DFT results

r2SCAN meta-GGA run on Rh18Zn10AlB8 in P4/mbm, #127 finished: crystallographic density Dx = 9.73 g cm⁻³, signed distance to the hull of all other phases (positive above) = 16 meV per atom, E_coh = 4.99 eV atom⁻¹, electronic DOS g(EF) = 0.25 per eV per atom
r2SCAN meta-GGA run on β-tin monoselenide in Cmcm, #63 finished: m*_DOS,e = 0.58 m_e, hole density-of-states effective mass = 0.23 m_e, average effective mass of holes with the r²SCAN functional = 0.12 m_e, minimum interband spacing to the next-higher band over near-edge electron states = 2.15 eV, effective electron mass mn* in the direction of lowest mass = 0.07 m_e, m*e along the heaviest axis = 2.10 m_e; vs measured: SnSe (orthorhombic, Pnma): hole mass = 0.15 m_e (density-of-states)
r²SCAN+rVV10 run on (100)-oriented Gd2HgO4 surface in C2/m, #12 finished: χ (semilocal DFT) = 3.77 eV, VBM depth below vacuum (semi-local functional) = 6.44 eV
r2SCAN meta-GGA run on (001)-oriented YPd2Ga surface in Pnma, #62 finished: vacuum work function = 3.59 eV
r²SCAN+rVV10 run on MgPSe2S in C2/m, #12 finished: E_form = -0.79 eV atom⁻¹
r2SCAN meta-GGA run on InGa2N3 in Cmc21 finished: high-frequency dielectric constant ε∞ (r2SCAN) = 5.96; vs measured: InGa2N3 (alloy, P63mc): electronic permittivity = 5.48 (film, NIR-UV spectroscopic ellipsometry)
RPBE run on (131)-oriented monoclinic Nb6C5 surface finished: E_ads(H) from RPBE = -0.464 eV
HSE06 hybrid DFT run on GeSi7 in P-43m finished: calculated smallest valence-to-conduction band separation at the same k-point = 0.95 eV
r²SCAN+rVV10 run on NdSb3Se6 in P2_1/m, #11 finished: E_form = -0.77 eV atom⁻¹
r²SCAN+rVV10 run on (10-17)-oriented NaSbSe2 surface in R-3m, #166 finished: γ_surf = 0.40 J/m²
r2SCAN meta-GGA run on NiIrGa in C2/m, #12 finished: E_form = -0.30 eV atom⁻¹
r²SCAN+rVV10 run on orthorhombic cesium calcium iodide finished: E_form = -1.86 eV atom⁻¹
r2SCAN meta-GGA run on Pt13B2 in P-1, #2, F in an interstitial position finished: relaxation volume Ω_rel of an interstitial fluorine atom = 10.7 Å3, ΔM_tot of the cell on adding one F atom = 0.00 Bohr magnetons
r²SCAN+rVV10 run on Ag2HgGeSe4 in I-4 finished: volume per atom = 26.2 Å³ per atom
DFT (PBEsol) run on V4AlGeC2 in P-6m2 finished: net magnetization = 0.00 μ_B/atom
HSE06 hybrid DFT run on Ba2YCoO5 in P2_1/c, #14 finished: calculated smallest valence-to-conduction band separation at the same k-point = 3.35 eV, crystallographic density Dx = 5.59 g cm⁻³, signed distance to the hull of all other phases (positive above) = 0 meV per atom
r²SCAN+rVV10 run on LuSc2 in Cmcm, #63 finished: volume per atom = 26.1 Å³ per atom
HSE06 hybrid DFT run on wurtzite cadmium sulphide finished: E_form = -0.78 eV atom⁻¹; vs measured: formation enthalpy = -144.3 kJ/mol (wurtzite, 298 K)
DFT (PBEsol) run on Zr5CuBi3 in P6_3/mcm, #193 finished: net magnetization = 0.00 μ_B/atom
r2SCAN meta-GGA run on K4Nb3O10 in I4/mmm, #139 finished: shear modulus of elasticity = 59 GPa, Young's modulus E = 152 GPa
r2SCAN meta-GGA run on La3Pd3Cu2 in P-62m, #189, neutral vacancy on the Pd sublattice, Pd-rich finished: defect formation enthalpy ΔHf = 1.74 eV
the study of adsorption in BEEF-vdW (on RPBE's structures) run on (110)-oriented Ti2VIn surface in Cmcm, #63, slab: large finished: BEEF-vdW ensemble uncertainty in the H adsorption energy = 0.07 eV
r²SCAN+U with 0 eV on V run on Ca2VO3 in P-3m1, #164, element: O, u: V 0 finished: formation energy of a surface O vacancy = 6.02 eV
HSE06 hybrid DFT run on ZnSbO2Cl in P21/m finished: calculated electronic band gap = 3.90 eV
r2SCAN meta-GGA run on SrRu2P2 in I4/mmm, #139 finished: crystallographic density Dx = 6.36 g cm⁻³, signed distance to the hull of all other phases (positive above) = -222 meV per atom, E_coh = 5.28 eV atom⁻¹, electronic DOS g(EF) = 0.31 per eV per atom
r2SCAN meta-GGA run on V2Mo in Fmmm, #69 finished: shear modulus of elasticity = 71 GPa, Young's modulus E = 193 GPa
r2SCAN meta-GGA run on (001)-oriented TiW3 surface in Immm, #71 finished: γ_surf = 3.19 J/m²
r2SCAN meta-GGA run on NaNiAsO4 in R-3, #148, neutral vacancy on the O sublattice, O-rich finished: defect formation enthalpy ΔHf = 2.40 eV
r2SCAN meta-GGA run on HoNiSi2 in Cmcm, #63 finished: elongation of the Wulff polyhedron = 1.16, particle flatness (Wulff model) = 1.01, percentage of total facet area from the dominant form in the equilibrium morphology = 49 %, surface energy weighted by Wulff facet area fractions = 1.55 J/m², formation energy of a 5 nm nanoparticle = -0.686 eV atom⁻¹, Wulff crystal sphericity = 0.95
r2SCAN meta-GGA run on (010)-oriented Ta3Os2 surface in Cmm2, #35 finished: vacuum work function = 4.29 eV
r2SCAN meta-GGA run on Cu2AlSe3 in Cc, (110) surface finished: γ_surf = 0.47 J/m²
r2SCAN meta-GGA run on Hf3GaC2 in P6_3/mmc, #194, dilute limit of Ta doping finished: Ta solution energy E_sol = -0.76 eV, solution energy of Ta referenced to its chemical potential at saturation = -0.11 eV, Ta solute misfit volume ΔV = -3.7 Å3